DFT results

According to DFT (PBEsol), Ba₄SbI₅ (space group C2/m) has a hole conductivity effective mass (directional harmonic mean) of 0.623 m₀, a Hill shear modulus of 5.67 GPa, a Young's modulus (Voigt–Reuss–Hill average) of 14.03 GPa, a νH of 0.239, a longitudinal sound speed in the polycrystalline material of 1.925 km/s and a transverse sound velocity vt of the polycrystalline aggregate of 1.128 km/s.
At the HSE06 hybrid DFT level, In₂B₃As₂Sb₃ (space group Imm2) shows an E_form of 0.28 eV/atom.
At the HSE06 hybrid DFT level, SnSTe (space group C2/m) shows a theoretical energy band gap of 0.00 eV.
At the evGW@r2SCAN level, CaSr₃S₄ (space group P4/mmm) shows a theoretical direct band gap of 4.876 eV.
According to r2SCAN meta-GGA, Hf₂In₂N (space group R-3m) (remark: without LO-TO splitting) has a highest phonon wavenumber at q = 0 (without LO–TO splitting) of 521 cm⁻¹.
At the HSE06 hybrid DFT level, rocksalt gallium nitride (space group Fm-3m) (-1% (111) biaxial strain) shows a lattice constant a of 4.186 Å, a theoretical density of 7.584 g/cm^3, an average nearest-neighbour interatomic distance of 2.093 Å, a min. Ga–1NN distance of 2.093 Å, a longest Ga bond length in the first coordination shell of 2.093 Å and a lattice strain perpendicular to the (111) planes of 0.333 %. When unstrained GaN (hexagonal, P63mc) is measured, the density is 6.1 g/cm³ (293 K).
According to BLYP, GaB₂NP₂ (space group P3m1) has a V/N of 12.4 Å³ per atom.
According to TASK, AlInS2Se (space group Cc) (remark: doubtful) has a hole conductivity effective mass (directional harmonic mean) of 2.806 m₀.
According to r2SCAN meta-GGA, LuGa2Ge2 (space group I4/mmm) has a V/N of 19.9 Å³ per atom.
According to optPBE-vdW, MgPtPd₂ (space group P4/mmm) (-1% (001) biaxial strain) (remark: without LO-TO splitting) has a highest phonon wavenumber at q = 0 (without LO–TO splitting) of 254 cm⁻¹.
According to HSEsol, AuCu₄In (space group F-43m) has a V/N of 13.9 Å³ per atom.
According to DFT (PBEsol), Ag₂MgSiS₃Se (space group Cm) (remark: doubtful) has a hole conductivity effective mass (directional harmonic mean) of 0.877 m₀.
According to MACE-MPA-0 (machine-learned potential), Mg₂SnGeAs₄ (space group I-4) has a V/N of 27.0 Å³ per atom.
According to r2SCAN meta-GGA, SnPb₃CGe₃ (space group P3m1) has a lowest optical-branch frequency at the BZ center (negative for an imaginary mode) of 25.15 cm⁻¹.
According to r2SCAN+D3(BJ)-ATM, lithium niobite (LiNbO₂) (space group P6₃/mmc) (+2% (10-10) biaxial strain) has a theoretical direct band gap of 1.649 eV.
At the SOGGA level, lithium tantalate (LiTaO₃) (space group Pm-3m) shows a theoretical energy band gap of 2.29 eV. Experiment gives LiTaO3 (R3c) a band gap of 4.71 eV (UV absorption edge).